Computed values

According to ωB97X, SrOBr (C2/m) (at the lattice parameters of CaOBr) has a theoretical band gap of 9.99 eV.
According to rVV10, solid hydrogen peroxide (HO) (P4_12_12) ((110) plane strained biaxially by +2.4%) has a lowest optical phonon at the zone centre (negative if imaginary) of 94.68 cm⁻¹.
According to rVV10, WNbS2Se2 (P3m1) has a density of states within about 0.2 eV of the Fermi level of 0.515 states/eV per atom, a shear modulus (Hill average) of 28.83 GPa, a Young's modulus (Hill average) of 73.19 GPa, an elastic constant C11 of 171.3 GPa, an elastic constant C12 of 49.48 GPa and an elastic constant C13 of 12.46 GPa.
According to HSE06, ZnCoSr2O2Se2 (P3m1) (uniaxial strain ∥ [11-20]: -1.5%, transverse dimensions constant) (remark: not the ground state) has a net moment of 0.38 μB per atom.
At the r²SCAN+SOC level, CrB-type ZrSi (-1.2% [010] uniaxial strain) shows a volume of 17.5 Å³ per atom. When unstrained ZrSi (Cmcm) is measured, the volume is 17.49 Å³/atom (diffraction).
According to HISS, InPdHf2 (P4/mmm) (remark: without LO-TO splitting) has a top optical phonon of 153 cm⁻¹.
According to r2SCAN, W3V (P4/mmm) has a resistivity times mean free path, ρλ (in the basal plane) of 10.76 10⁻¹⁶ Ω m², a resistivity times mean free path, ρλ (along c) of 10.19 10⁻¹⁶ Ω m² and an energy relative to the Fm-3m structure of 12.06 meV/atom.
At the r2SCAN level, Li4BaN2 (I41/amd) shows a hole mass (harmonic mean over directions) of 2.068 m_e.
At the r²SCAN+rVV10 level, InAgSr (Imm2) ((001) plane strained biaxially by -0.75%) shows a density of states within about 0.2 eV of the Fermi level of 0.528 states/eV per atom, an energy relative to the unstrained cell of 0.732 meV/atom and a mean in-plane stress, positive in tension of -0.544 GPa.
At the r2SCAN level, Ga2Ru (Fddd) (under 3 GPa) shows a longest distance from Ru to its first shell of neighbours of 2.723 Å and a change in volume of -1.608 %.
According to HSE06, AlMg2Hg3Y3La3 (Imm2) has an energy of formation of -0.42 eV per atom.
According to LDA, AlAg2F5 (Immm) (remark: doubtful: it includes the strain energy of another functional's geometry) has an energy of formation of -2.42 eV per atom.